crystal	symmetry	case	method	remark	result	experimental value
Fe4NaO8V	C2/m	-	r2SCAN+U	-	mass density 4.69 g/cc	-
BeCoSi	P4/nmm	-	r²SCAN	-	ΔHf -0.2 eV atom⁻¹	-
BaHgO2	R-3m	-	HSEsol	-	volume 23 A^3/atom	BaHgO2 (P6322): volume 20.59 Å³/atom (diffraction)
LiGeSbO5	P-1	-	r²SCAN	-	calculated band gap Eg 3.3 eV	-
B2 LaMg	Pm-3m	-	GGA-PBE	-	bulk elastic modulus 34 GPa	-
Au4ClK5	R-3m	-	r²SCAN	-	mass density 5.67 g/cc; cohesive energy 2.59 eV atom⁻¹	-
Ga3Y2	Immm	-	GGA-PBE	-	volume 22 A^3/atom	-
HfMnSi	P-62m	-	r²SCAN	-	magnetic energy difference ΔE = E_other − EFM (lowest-energy other order) 81 meV per magnetic atom	-
BaK2O2	P-3m1	-	r2SCAN+rVV10	-	mass density 3.96 g/cc; formation energy with respect to competing phases 39 meV per atom; cohesive energy 3.77 eV atom⁻¹	-
N2TaTi	P6_3/mmc	-	r²SCAN	-	ΔHf -1.6 eV atom⁻¹	-
NaGaSe2	Pna21	-	GGA-PBE	-	calculated smallest valence-to-conduction band separation at the same k-point 1.82 eV	-
Ti2ReTc	Fm-3m	-	r²SCAN	-	shear elastic modulus 77 GPa; Young modulus 208 GPa	-
Mn2Zr3	I4/mmm	no spin	r²SCAN	-	volume 18 A^3/atom	-
Sr2FeInO5	Ima2	transition: Néel	r2SCAN fit to orders	-	mean-field T_N from exchange constants fitted to magnetic orderings 716 K; Weiss constant from a fit to ordered spin states -729 K; magnon bandwidth from energy mapping 73 meV; spin-wave velocity vsw from exchange constants fitted to different magnetic orders 32.2 km/s	-
KVMo2O8	P-3m1	-	r2SCAN+rVV10	the magnetic order is undecided	magnetic moment 0.0 μ_B/atom	-
LaAlCO	P4/nmm	-	r²SCAN	-	ΔHf -1.6 eV atom⁻¹	-
Lu2Ni3Si	P6_3/mmc	-	r²SCAN	-	mass density 10.47 g/cc; formation energy with respect to competing phases -7 meV per atom; cohesive energy 5.22 eV atom⁻¹; density of states at the Fermi energy 0.42 per eV per atom	-
Sr2MnOF5	C2/m	-	r2SCAN+U	-	magnetic moment 0.0 μ_B/atom	-
RhRuVZn	P4/nmm	-	r²SCAN	-	isochoric thermal pressure coefficient γV at 300 K from r²SCAN 5.66 MPa/K	-
Fe3KS6	I4/mcm	-	r²SCAN	-	magnetic moment 0.0 μ_B/atom	-
Cl6Cs2FeMn	C2/m	-	r2SCAN+rVV10	-	formation energy with respect to competing phases 0 meV per atom	-
MgRhB	P-62m	-	GGA-PBE	-	volume 12 A^3/atom	-
Be2BiMn3Ni4	P4/nmm	-	r2SCAN+rVV10	-	volume 13 A^3/atom	-
Ruddlesden–Popper Sr3V2O7	I4/mmm	-	r2SCAN+U	-	calculated smallest valence-to-conduction band separation at the same k-point 0.60 eV	-
MgO6Pb2Te	R3	-	QSGW	-	calculated band gap Eg 5.2 eV	-
Li2N2Ti	Pmma	-	r²SCAN	-	magnetic moment 0.0 μ_B/atom	-
UB2C	R-3m	-	r²SCAN	-	volume 11 A^3/atom	-
ordered Mg0.2Hg0.8Te	I-4m2	-	HSE	-	ΔHf -0.4 eV atom⁻¹	-
Ba2NiO3	Cmcm	-	PBE+U	-	mass density 5.76 g/cc	-
BiSr2Te2U	C2/m	-	GGA-PBE	-	maximum on-site magnetic moment 2.70 μ_B; magnetization 0.16 T; spin polarization ratio at the Fermi energy (absolute value) 92 %; magnetic energy difference ΔE = E_other − EFM (lowest-energy other order) 1 meV per magnetic atom	-
Br3PbTl	Cmcm	-	HSE	-	calculated band gap Eg 3.1 eV	-
K3Au3Sb2	R-3m	-	r²SCAN	-	calculated band gap Eg 1.2 eV	-